MgO₆Zn₅ (P3m1) by GGA-PBEsol -> bulk modulus B 140 GPa
N₄PbSi₂ (P2₁/m) by PET-OMAD-S (machine-learned potential) -> bulk modulus B 170 GPa
Pt₃Sc (Pm3̄m), keeping the ScGa₃ lattice by r²SCAN+rVV10 -> bulk modulus B 162 GPa
GaAlP2 (P3m1) by GGA-PBEsol -> bulk modulus B 86 GPa
FeRu₂Sn (Fm3̄m) by GGA-PBEsol -> bulk modulus B 224 GPa
Ga₃Y (Pm3̄m) by rev-vdW-DF2 -> bulk modulus B 70 GPa
S₈Sn₃Ti (R3̄m) by PET-MAD-S 1.6 (machine-learned potential) -> bulk modulus B 47 GPa
cubic perovskite KPbBr3 (Pm-3m) by LDA -> bulk modulus B 24 GPa
face-centered cubic Ru by MACE-MPA-0 (machine-learned potential) -> bulk modulus B 322 GPa; vs lab value: Ru (P63/mmc): bulk modulus 320.8 GPa (300 K)
alpha-Sn (Fd-3m) by WC -> bulk modulus B 43 GPa; vs lab value: bulk modulus 42.5 GPa (semiconducting form)
Fe₂MnPd₅Pt₄ (Pmmm) by SevenNet-l3i5 (machine-learned potential) -> bulk modulus B 184 GPa
GePb (F4̄3m) by rev-vdW-DF2 -> bulk modulus B 35 GPa
Br₄Cd₃F₂ (I4/mmm) by SevenNet-0 (machine-learned potential) -> bulk modulus B 26 GPa
CoMnNi₂ (Pmmm) by SevenNet-0 (machine-learned potential) -> bulk modulus B 131 GPa
ordered Si₀.₅Ge₀.₅ (P3m1) by Tersoff (force field) -> bulk modulus B 86 GPa
cubic O₃SrTi (Pm3̄m) by RPBE -> bulk modulus B 151 GPa; vs lab value: bulk modulus 174 GPa
ordered MgS₀.₅Te₀.₅ (R3m) by GGA-PBEsol -> bulk modulus B 44 GPa
B2 AlRu (Pm3̄m) by GGA-PBE -> bulk modulus B 206 GPa; vs lab value: bulk modulus 208 GPa (polycrystal, experimental column of Table 8)
Co₃Fe₅Pt₂ (P4/mmm) by MACE-MPA-0 (machine-learned potential) -> bulk modulus B 201 GPa
Pb2Si6C7Ge (P3m1) by MACE-MPA-0 (machine-learned potential) -> bulk modulus B 114 GPa
rocksalt HfN (Fm3̄m) by GGA-PBEsol -> bulk modulus B 294 GPa; vs lab value: bulk modulus 260 GPa
Cd₃NZn (Pm3̄m) by GGA-PBE -> bulk modulus B 60 GPa
As₃Ga₃InSb (Pmm2) by PET-OMAD-S+D3(BJ) (machine-learned potential) -> bulk modulus B 61 GPa
CuSe (Fm3̄m) by GGA-PBE -> bulk modulus B 88 GPa